DFT results

orthorhombic ZrPd (Cmcm); BEEF-vdW; unit cell dimension a 3.270 Å; lattice constant b 10.483 Å; unit cell dimension c 4.517 Å
chalcopyrite silver gallium ditelluride; BLYP; unit cell dimension a 6.567 Å; unit cell dimension c 12.639 Å; vs measured: a = 6.301, c = 11.96 Å (chalcopyrite, 298 K)
monoclinic Li2ZrO3 (C2/c); vdW-DF2; unit cell dimension a 5.580 Å; lattice constant b 9.153 Å; unit cell dimension c 5.569 Å; lattice parameter β 113.76 °; vs measured: a = 5.422, b = 9.022, c = 5.419 Å (neutron powder diffraction, on the paper's own axes)
CdI2-type titanium(IV) telluride; vdW-DF3-opt2; unit cell dimension a 3.744 Å; unit cell dimension c 6.497 Å; vs measured: a = 3.76 Å (hexagonal)
olivine-type lithium nickel phosphate; r2SCAN; unit cell dimension a 10.007 Å; lattice constant b 5.843 Å; unit cell dimension c 4.668 Å; vs measured: a = 10.03, b = 5.847, c = 4.677 Å (olivine, orthorhombic, single crystal, 300 K, Pnma setting, neutron diffraction, on the paper's own axes)
goslarite (ZnSO4·7H2O); SCAN; unit cell dimension a 6.687 Å; lattice constant b 11.766 Å; unit cell dimension c 11.908 Å
rock-salt barium monoselenide; r²SCAN-L; unit cell dimension a 6.622 Å; vs measured: a = 6.593 Å (NaCl type, 298 K)
tetragonal lanthanum carbide; r²SCAN+D3; unit cell dimension a 3.935 Å; unit cell dimension c 6.561 Å; vs measured: a = 3.92, c = 6.56 Å (CaC2 type, tetragonal)
hexagonal YCo3B2 (P6/mmm); BLYP; unit cell dimension a 5.072 Å; unit cell dimension c 3.045 Å; vs measured: a = 5.031, c = 3.036 Å (polycrystal, powder XRD)
α-iron sesquioxide; r2SCAN; unit cell dimension a 5.004 Å; unit cell dimension c 13.752 Å; vs measured: a = 5.036, c = 13.749 Å (hematite (alpha, corundum structure))
tetragonal bismuthyl bromide (P4/nmm); PBEsol; unit cell dimension a 3.905 Å; unit cell dimension c 8.308 Å; vs measured: a = 3.915, c = 8.076 Å (tetragonal)
rock-salt caesium fluoride (Fm-3m); r²SCANh; unit cell dimension a 6.001 Å; vs measured: a = 6.01 Å (rock-salt, 298 K)
DyNiSb (F-43m); AM05; unit cell dimension a 6.253 Å; vs measured: a = 6.298 Å (powder)
orthorhombic YAu3 (Pmmn); PBE; unit cell dimension a 5.053 Å; lattice constant b 6.215 Å; unit cell dimension c 5.151 Å
rock-salt potassium fluoride; PBE; unit cell dimension a 5.421 Å; vs measured: a = 5.33 Å
orthorhombic Pd2Ga (Pnma); RPBE; unit cell dimension a 5.642 Å; lattice constant b 4.131 Å; unit cell dimension c 7.955 Å; vs measured: a = 5.493, b = 4.064, c = 7.814 Å (diffraction, on the paper's own axes)